Computed values

Crystal, Space group, System, Method, Remark, Result, measured
La3Te2S, #139, -, PBE, -, computed band gap 0.00 eV, -
Ti3TaNi2Al6, #10, -, SevenNet-0 (machine-learned potential), without LO-TO splitting, highest Γ-point phonon frequency 352 cm^-1, -
KCoMnAs2, #119, -, PET-OMat-S (machine-learned potential), -, G_VRH 20.65 GPa; VRH-averaged elastic modulus E 52.24 GPa; elastic stiffness c11 71.61 GPa; elastic stiffness c12 27.87 GPa; elastic stiffness c13 26.36 GPa; elastic stiffness c33 41.52 GPa, -
NiCuAl5, R3m, "Zn substituting for Al (site 3 of 5), 1 in 20", r2SCAN+SOC, -, average DOS within approximately ±0.4 eV of the Fermi level 0.358 states/eV per atom, -
(100)-oriented CsLiTeO4 surface, #82, film 6.0 angstroms in thickness, PBE, -, surface energy 0.19 J m-2, -
rock-salt NbC, Fm-3m, -, PBEsol, -, average DOS within approximately ±0.2 eV of the Fermi level 0.370 states/eV per atom; average v_F 8.014 10⁵ m/s, -
(101)-oriented φ-AgIn2 surface, -, film 13.4 angstroms in thickness, PBE, -, computed band gap 0.00 eV, "bulk AgIn2 (C16, I4/mcm): band gap 0 eV (a metal, no gap)"
barium titanium trisulfide, #221, -, HSE06, -, computed band gap 0.35 eV, "BaTiS3 (hexagonal room-temperature phase, P63cm): band gap 0.3 eV (300 K, scanning tunnelling spectroscopy)"
(10-10)-oriented wurtzite zinc monosulfide surface, -, film 6.7 angstroms in thickness, PBE, -, CBM depth below vacuum 3.68 eV, "ZnS (cubic, F-43m): electron affinity 3.9 eV (298 K)"
Ca2Pt3O8, #166, "neutral Ca monovacancy, 26-atom supercell", PBE, -, largest local magnetic moment (spin contribution) 0.000 μB, -
PtPdSi2, Pmn21, "(010) surface, 16.6 Å film", MACE-MPA-0 (machine-learned potential), -, surface energy 1.48 J m-2, -
nickel diarsenide, #225, -, LDA, -, softest optical mode frequency at q = 0 (negative if unstable) 172.4 cm^-1, -
(110)-oriented gold surface, -, film 13.3 angstroms in thickness, PBE, -, surface energy 0.89 J m-2, "Au (Fm-3m): mean surface energy 1.41 J/m² (at melting point, in vacuum, zero creep)"
Y3C2Br, #164, -, LDA, -, G_VRH 59.49 GPa; VRH-averaged elastic modulus E 147.8 GPa; elastic stiffness c11 202.4 GPa; elastic stiffness c12 59.69 GPa; elastic stiffness c13 47.12 GPa; elastic stiffness c33 156.4 GPa, -
Hg4TiGeSe8, #5, "neutral Hg monovacancy (site 2 of 3), 28-atom supercell, elemental reference states", PBEsol, -, defect formation energy 1.51 eV, -
Fe2PtNi, Pmmm, -, PBEsol, -, volume per atom 12.2 Å^3/atom, -
(100)-oriented Y2Si3N4O3 surface, #113, film 7.6 angstroms in thickness, PBE, -, E_vac − E_VBM 4.35 eV, -
Ba2HfZrO6, #123, -, r2SCAN+rVV10, doubtful: it includes the strain energy of another functional's geometry, enthalpy of formation -3.74 eV per atom, -
ZnTe, F-43m, -, PBEsol+D3(BJ)-ATM, -, volume per atom 27.0 Å^3/atom, volume 28.08 Å³/atom (diffraction)
(101)-oriented L10 iron platinum surface, #123, film 17.5 angstroms in thickness, PBE, -, average DOS within approximately ±0.2 eV of the Fermi level 0.741 states/eV per atom; spin polarization near the Fermi level -50.69 %; largest local magnetic moment (spin contribution) 3.058 μB, -
(110)-oriented Ti2AgIn surface, #99, film 4.6 angstroms in thickness, revPBE, doubtful: it includes the strain energy of another functional's geometry, surface energy 0.99 J m-2, -
(010)-oriented lanthanum lutetium oxide surface, #11, film 5.6 angstroms in thickness, HSE06@PBE, -, computed direct band gap 4.079 eV, "bulk LaLuO3 (perovskite, Pnma): optical gap 5.6 eV"
TaN, -, "(11-20) film, about 7 Å thick, with W for the outermost Ta", HSEsol, -, computed band gap 0.00 eV, -
4H-carborundum, -, -, PBE, -, computed largest gap near E_F 2.214 eV; computed gap between the highest occupied and lowest unoccupied levels 2.214 eV, "band gap 3.2 eV (4H, scanning tunnelling spectroscopy)"